Formula, Symmetry, Method, Volume [Å³ per atom], observed
orthorhombic K8Hg2In5VTe16, Cmm2, r2SCAN+rVV10, 33.4, -
orthorhombic chromium silicide (Cr2Si), Fddd, revTPSS, 11.5, -
Ga4Sb3S4, P312, r2SCAN+D4, 27.3, -
orthorhombic thorium technetium gallium hydride (ThTcGaH2), Cmcm, DFT-r2SCAN, 14.0, -
BeAl2O4, Pnma, r2SCAN+U, 8.1, "volume = 8.12 Å³/atom (298 K, diffraction)"
trigonal vanadium chromium tin antimonide (VCrSnSb), P3m1, DFT-r2SCAN, 21.3, -
tetragonal lanthanum silver telluride (LaAgTe2), P-42_1m, r2SCAN+rVV10, 33.2, -
SbI, C2/m, r2SCAN+rVV10, 38.3, -
RuC, F-43m, DFT-r2SCAN, 11.6, -
rhombohedral molybdenum oxide (MoO3), R-3, DFT-r2SCAN, 15.7, MoO3 (Pnma): volume = 12.69 Å³/atom (diffraction)
monoclinic palladium platinum tin silicide (Pd5PtSnSi2), Pm, DFT-r2SCAN, 15.2, -
orthorhombic Au2SiTe3, Cmc2_1, DFT-HSE06, 36.2, -